crystal  symmetry  theory  unit-cell parameter a [Å]  b [Å]  unit-cell parameter c [Å]  expt.
cotunnite-type tin dichloride  Pnma  r2SCAN+D4  7.941  4.307  9.437  a = 7.793, b = 4.43, c = 9.207 Å (diffraction, on the paper's own axes)
Pd2Ga  Pnma  PBE  5.581  4.103  7.883  a = 5.483, b = 4.056, c = 7.786 Å (295 K, diffraction, on the paper's own axes)